DFT (r2SCAN) predicts that LuCuGaO4 (R3m) has an E_form of -2.27 eV/atom.

DFT (r2SCAN) gives LiTi2S4 (P-3m1) a volume of 17.7 Å³/atom.

r2SCAN+U fit to orders gives Fe3CrO6 (R-3) (transition: Curie) a paramagnetic Curie temperature θp by total-energy mapping of magnetic orders of -842 K, a width of the magnon spectrum from mapping the energies of magnetic orders onto a spin model of 107 meV and a spin stiffness D (fit to magnetic orderings) of 1554 meV Å².

DFT (r2SCAN) predicts that LaAu2ZnGe (I4mm) has a volume of 20.6 Å³/atom.

DFT (r2SCAN) gives FeCoGaGe (F-43m) a crystallographic density Dx of 8.95 g cm⁻³, a decomposition energy (negative if stable) of 213 meV/atom, an atomization energy per atom of 3.98 eV/atom and a N(EF) of 0.29 per eV per atom.

DFT (r2SCAN) gives LiMn6In2Ga2Sn2 (Amm2) an E_form of -0.13 eV/atom.

r2SCAN+rVV10 gives BiSiTe3 (R-3) a crystallographic density Dx of 6.12 g cm⁻³, a decomposition energy (negative if stable) of -50 meV/atom and an atomization energy per atom of 3.20 eV/atom.

DFT (r2SCAN) predicts that GdRu2P2 (I4/mmm) has a maximum magnetic moment on an individual atom of 7.07 Bohr magnetons, a magnetic polarization J of 0.00 T, a magnitude of the spin polarization at the Fermi level of 0.0 % and an E(lowest non-FM order) − E(FM) of -19 meV per magnetic atom.

r2SCAN+rVV10 gives Ba2Mn3As3F (P4/nmm) a calculated band gap of 0.70 eV.

r2SCAN+rVV10 predicts that Zn2P2S6 (C2) has a calculated offset of the lowest direct gap above the band gap Eg in a free-standing single layer of 0.32 eV, an IP of the freestanding monolayer of 6.60 eV, a vacuum potential step across an isolated monolayer of 0.00 eV, a calculated Eg(monolayer) − Eg(bulk) of 0.22 eV and a net sheet magnetisation of a free-standing layer of 0 μB per nm².

hybrid DFT (HSE06) gives Ca2SbTeI5 (C2/m) a calculated smallest valence-to-conduction band separation at the same k-point of 2.06 eV.

DFT (r2SCAN) predicts that RbK5O3 (P3m1) has a net magnetic moment μ of 0.00 μ_B/atom.

DFT (r2SCAN) gives RbLaOsO4 (P4/nmm) a net magnetic moment μ of 0.29 μ_B/atom.

DFT (r2SCAN) predicts that LiY4RhSi4 (P21/m) has an E_form of -0.88 eV/atom.

DFT (r2SCAN) gives BaS2O7 (P2/c) a r2SCAN electronic dielectric constant of 2.35.

r2SCAN+rVV10 predicts that RbSn2Cl5 (I4/mcm) (substrate: GaAs(001)) has an ε_misfit on GaAs(001) (best simple lattice match) of 0.1 %, an epitaxial strain on GaAs(001) at the optimal symmetry-conserving lattice match of 0.1 %, a misfit strain ε on the GaAs(001) substrate (optimal simple match with symmetry preserved) of 0.1 % and a smallest commensurate supercell area on GaAs(001) with strain ≤ 2% of 64 Å².

r2SCAN+U predicts that Ba9FeO10 (P-3m1) has a maximum magnetic moment on an individual atom of 2.90 Bohr magnetons, a magnetic polarization J of 0.00 T and an E(lowest non-FM order) − E(FM) of -41 meV per magnetic atom.

r2SCAN+rVV10 gives Ni2PdBr6 (P-3m1) an E_form of -0.57 eV/atom.

DFT (r2SCAN) gives MgOsSi (P4/nmm) a calculated band gap of 0.00 eV.

DFT-PBE gives MgTiN2 (R-3m) a net magnetic moment μ of 0.00 μ_B/atom.

DFT (r2SCAN) predicts that LaYGe3 (C2221) has a current spin polarization (I_maj − I_min)/(I_maj + I_min) of 0.0 %.

DFT (r2SCAN) predicts that Li2LuTl (Fm-3m) has a crystallographic density Dx of 8.64 g cm⁻³, a decomposition energy (negative if stable) of 30 meV/atom, an atomization energy per atom of 2.63 eV/atom and a N(EF) of 0.19 per eV per atom.

DFT (r2SCAN) gives BiIrTe (P2_13) a crystallographic density Dx of 12.40 g cm⁻³, a decomposition energy (negative if stable) of -84 meV/atom and an atomization energy per atom of 4.18 eV/atom. As measured, BiIrTe (mayingite, Pa-3) has a density of 12.77 g/cm³ (from X-ray cell).

r2SCAN+U predicts that VO (P3m1) has a crystallographic density Dx of 5.46 g cm⁻³ and a decomposition energy (negative if stable) of 67 meV/atom. In experiments on VO (Fm-3m), the density is 5.758 g/cm³.

r2SCAN, harmonic predicts that La3LuHf4O14 (R-3m) (element: Lu) has a lowest zone-centre optical mode frequency calculated with r2SCAN (negative if imaginary) of -93 cm⁻¹, a max. phonon frequency at q = 0 (r2SCAN, without NAC) of 771 cm⁻¹, a lowest wavenumber of the cell-doubling phonons calculated with r2SCAN (negative if imaginary) of -87 cm⁻¹, a r2SCAN most negative phonon frequency (0 if no imaginary modes) of -93 cm⁻¹ and a maximum phonon energy ħω_max (r²SCAN) of 776 cm⁻¹.

DFT-PBE predicts that Sc4NiSi5 (Pmmn) has a volume of 16.9 Å³/atom.

DFT (r2SCAN) gives YB3O6 (P1) a net magnetic moment μ of 0.00 μ_B/atom.

DFT-PBE predicts that Ta3PdH3 (P4/mmm) has a calculated band gap of 0.00 eV.

r2SCAN+rVV10 gives K2HfF6 (Fm-3m) an E_form of -3.65 eV/atom.

r2SCANh gives BaPb2TeO6 (R-3) a calculated band gap of 4.15 eV.

r2SCAN+rVV10 gives KTlCl4 (I41/a) a net magnetic moment μ of 0.00 μ_B/atom.

DFT-PBE predicts that K3SbS4 (I-43m) has a volume of 30.4 Å³/atom. When K3SbS4 (Cmc21) is measured, the volume is 29.12 Å³/atom (diffraction).